Simulation summary

With r²SCAN, we obtain for MnPdPt in #139 an average volume per atom of 14.9 Å³ per atom.
With r²SCAN, we obtain for InGe3N3 in C2/c an average volume per atom of 17.8 Å³ per atom.
In experiments on V2O5 (Pmmn), the volume is 12.80 Å³/atom (292 K, diffraction). With r²SCAN, we obtain for divanadium pentoxide in #85 an average volume per atom of 12.8 Å³ per atom.
Calculations on SrCdAlF₇ in #99 with r²SCAN yield an average volume per atom of 13.2 Å³ per atom.
Calculations on Au₂TaF₃ in #11 (no spin) with r²SCAN yield an average volume per atom of 17.1 Å³ per atom.
With r²SCAN+rVV10, we obtain for HfZrSe₂ in #51 an average volume per atom of 19.8 Å³ per atom.
With r²SCAN+rVV10, we obtain for Ag₃AlP₂ in #6 an average volume per atom of 18.5 Å³ per atom.
Calculations on Sr₂NiGa₅Si in #38 with r²SCAN yield an average volume per atom of 20.1 Å³ per atom.
Calculations on BiGeRuO₇ in #1 with r²SCAN+rVV10 yield an average volume per atom of 12.9 Å³ per atom.
Calculations on Sc₃MgSi in #129 with r²SCAN yield an average volume per atom of 22.6 Å³ per atom.
With r²SCAN+rVV10, we obtain for Er(OH)Se in #156 an average volume per atom of 14.2 Å³ per atom.
With r²SCAN+rVV10, we obtain for Mo₅NiP₂ in #5 an average volume per atom of 13.6 Å³ per atom.
With r²SCAN, we obtain for InB in C2/m an average volume per atom of 17.5 Å³ per atom.
Calculations on MgZrAs₂Se₆ in #2 with r²SCAN+rVV10 yield an average volume per atom of 24.4 Å³ per atom.
With r²SCAN, we obtain for CaSnNbN₃ in #9 (no spin) an average volume per atom of 19.3 Å³ per atom.
With r²SCAN, we obtain for VWCu₂ in #72 an average volume per atom of 13.1 Å³ per atom.
With r²SCAN, we obtain for Ba2MgIrO6 in P-3m1 an average volume per atom of 13.5 Å³ per atom.
Calculations on Na₅Ni₅Al₈O₂₄ in #38 with r²SCAN yield an average volume per atom of 10.4 Å³ per atom.
Calculations on Mn₄C in #221 with r²SCAN yield an average volume per atom of 12.8 Å³ per atom.
With r²SCAN, we obtain for LaMgNiN₃ in #2 an average volume per atom of 15.2 Å³ per atom.
With r²SCAN+rVV10, we obtain for ε1-Cu3Ge in Pmmn (no spin) an average volume per atom of 12.2 Å³ per atom.
With r²SCAN, we obtain for NaMgIrH₆ in #215 an average volume per atom of 9.0 Å³ per atom.
With r²SCAN+rVV10, we obtain for Cu₆InP₃ in #156 an average volume per atom of 15.0 Å³ per atom.
Experiment gives Sc2O3 (Ia-3) a volume of 11.80 Å³/atom (diffraction). Calculations on Sc2O3 in Cm with r²SCAN yield an average volume per atom of 12.8 Å³ per atom.
Calculations on Ba₂Hg₆Sc₃CrRu₄O₂₄ in #148 with r²SCAN+rVV10 yield an average volume per atom of 12.1 Å³ per atom.
With HSE06, we obtain for Cu₈Cr₄Ge₇O₂₄ in #10 an average volume per atom of 10.4 Å³ per atom.
With r²SCAN+rVV10, we obtain for lithium selenoindate in #26 an average volume per atom of 25.8 Å³ per atom.
Calculations on NaFeO(SeO₃) in #14 with r²SCAN+U+rVV10 yield an average volume per atom of 12.4 Å³ per atom.
With r²SCAN, we obtain for Bi₂PdHfO₆ in #14 an average volume per atom of 14.1 Å³ per atom.
With HSE06, we obtain for TlMg₂RuO₆ in #146 an average volume per atom of 11.1 Å³ per atom.
Calculations on BaAuInO₄ in #15 with r²SCAN yield an average volume per atom of 16.1 Å³ per atom.
With r²SCANh, we obtain for Nb₇O₈ in #65 an average volume per atom of 12.3 Å³ per atom.